Calculated properties

Q: What does HSE06 give for AlCd2AgO4 (I-42m)?
A: The calculated E_gap is 1.4 eV.

Q: What does HSE06 give for Cs2TlCl5 (Pnma)?
A: The calculated E_gap is 3.0 eV.

Q: What does r²SCAN give for Ni3ScB2 (Imma)?
A: The calculated E_gap is 0.0 eV.

Task: estimate the HSE06 result for CdIn2Te4 (I-42m).
Answer: calculated E_gap 1.4 eV
Measurements on CdIn2Te4 (I-4) find a band gap of 1.27 eV (optical absorption).

Task: estimate the r²SCAN result for Ga3Au9La (C2/m).
Answer: calculated E_gap 0.0 eV

Task: estimate the HSE06 result for Ra2OBrF (P3m1).
Answer: calculated E_gap 3.6 eV

Q: What does HSE06 give for SnMnMg2O6 (R3)?
A: The calculated E_gap is 3.4 eV.

Q: What does HSE06 give for Rb2NpI2Br4 (C2/m)?
A: The calculated E_gap is 2.8 eV.

Task: estimate the HSE06 result for BaCu2Si (Cmcm).
Answer: calculated E_gap 0.0 eV

Task: estimate the HSE06 result for Ni3K2Se4 (Fddd).
Answer: calculated E_gap 1.7 eV

Q: What does HSE06 give for C18H16N2O (P-1)?
A: The calculated E_gap is 2.9 eV.

Task: estimate the HSE06 result for Cs3U2O6(PO4) (C2/c).
Answer: calculated E_gap 4.3 eV

Task: estimate the HSE06 result for Ra2CdP3O11 (Imm2).
Answer: calculated E_gap 1.8 eV

Task: estimate the r²SCAN result for GaZnPt2Ca (I-4m2).
Answer: calculated E_gap 0.0 eV

Task: estimate the r²SCAN result for TiReSi (P-62m).
Answer: calculated E_gap 0.0 eV

Q: What does r²SCAN give for Ga4AuSc5 (P4/mmm)?
A: The calculated E_gap is 0.0 eV.